DFT results

crystal  space group  system  theory  remark  result  experiment
ordered Hg<sub>0.5</sub>Zn<sub>0.5</sub>S  No. 156  -  PBEsol  -  C<sub>13</sub> 47.85 GPa; C<sub>33</sub> 127.9 GPa; C<sub>44</sub> 19.84 GPa; Poisson's ratio (Voigt–Reuss–Hill average) 0.349; polycrystalline longitudinal sound velocity 3.947 km s⁻¹; shear sound speed (polycrystalline) 1.902 km s⁻¹  -
elemental barium (Ba)  No. 229  -  revPBE  -  density of states within about 0.4 eV of the Fermi energy 1.410 states/eV per atom  -
ZnGeN2  R-3m  -  rSCAN  doubtful: it includes the strain energy of another functional's geometry  formation enthalpy 0.06 eV/atom  -
B<sub>2</sub>AsSb  No. 115  under 12 GPa  GW (G0W0 from PBE)  -  computed lowest direct band-gap energy E<sub>dir</sub> 1.282 eV  -
Hg4Te3Se  P-43m  -  Stillinger-Weber (force field)  -  average volume per atom 32.2 Å^3/atom  -
MoW<sub>2</sub>C<sub>3</sub>  No. 187  -  PBEsol  -  density of states within about 0.2 eV of the Fermi energy 0.177 states/eV per atom; isotropic shear modulus μ (Hill approximation) 279.1 GPa; Young's modulus (Voigt–Reuss–Hill average) 678.2 GPa; C<sub>11</sub> 700.5 GPa; C<sub>12</sub> 244.5 GPa; C<sub>13</sub> 185.6 GPa  -
gallium monoarsenide (GaAs)  -  -1.5% equibiaxial strain in (001)  PBE+D3  -  computed lowest direct band-gap energy E<sub>dir</sub> 0.600 eV  unstrained GaAs (F-43m): band gap 1.43 eV (bulk)
beta-HgS  F-43m  -  HSE06  -  computed band gap E<sub>g</sub> 0.46 eV  HgS (F-43m): optical gap 0.54 eV (film, absorption edge from transmission and reflection)
AlB<sub>2</sub>N<sub>2</sub>P  No. 119  -2.4% equibiaxial strain in (001)  PBE  -  orientationally averaged effective hole mass (harmonic average) 0.364 mₑ; energy difference ΔE with respect to the unstrained lattice 14.74 meV per atom; average of the two in-plane principal stresses (tension taken as positive) -10.52 GPa  -
Ag  Fm-3m  +1.5% shear strain between [001] and [110]  PBEsol  doubtful  density of states within about 0.2 eV of the Fermi energy 0.263 states/eV per atom; energy difference ΔE with respect to the unstrained lattice 0.147 meV per atom  -
B1 strontium monosulfide  -  under 2 GPa  PET-OMAD-S (machine-learned potential)  -  bulk modulus K 61 GPa  SrS (Fm-3m) at ambient pressure: bulk modulus 58 GPa
wurtzite boron nitride  -  -1.6% equibiaxial strain in (11-20)  PBE+D2  -  conduction-band effective mass 0.41 mₑ  -